compound, space group, system, method, atomic volume [Å³/atom], experimental value
C (carbon), R-3m, -, DFT (LDA), 8.9, "C (Fd-3m): volume = 5.67 Å³/atom (293 K, diffraction)"
Fe7Ru, Im-3m, -, MACE-MPA-0 (machine-learned potential), 12.2, -
ordered Cd0.125Zn0.875S, P3m1, -, DFT-PBE, 20.8, -
Sc3InAlN5, R3m, uniaxial [1-100] strain of +1%, DFT-PBE, 11.3, -